formula	symmetry	system	theory	remark	ω_max(Γ) [cm-1]	experiment
MgPb2Sn2S5	No. 160	-	PET-OMat-S (machine-learned potential)	without LO-TO splitting	278	-
LuRh2PtB	P4/mmm	-	r2SCAN	without LO-TO splitting	597	-
HfSiO4	I41/amd	-	PET-OMAD-S (machine-learned potential)	without LO-TO splitting	1001	highest zone-centre phonon 1018 cm⁻¹ (Raman spectroscopy)
Zr6CB5	No. 123	-	PBEsol	without LO-TO splitting	552	-
ScHfSnN	P63mc	-	MACE-MPA-0 (machine-learned potential)	without LO-TO splitting	407	-
Ti2Ag	No. 139	-0.5% [001] uniaxial strain	r2SCAN	without LO-TO splitting	296	-
TaIrNi	No. 194	-	HSE06	without LO-TO splitting	242	-
BeZn3S3Te	No. 156	-	r2SCAN	without LO-TO splitting	578	-
HfTi2SiC4	No. 156	-	PBEsol	without LO-TO splitting	810	-
AlAsO4	No. 63	-	PBEsol	without LO-TO splitting	916	-
GaAl3As2Sb2	P3m1	+2.25% shear strain between [0001] and [11-20]	PBEsol	without LO-TO splitting	353	-
GaAl4N2As3	No. 160	(0001) biaxial strain, ε_∥ = +1.5%, ε_⊥ = 0	r2SCAN	without LO-TO splitting	712	-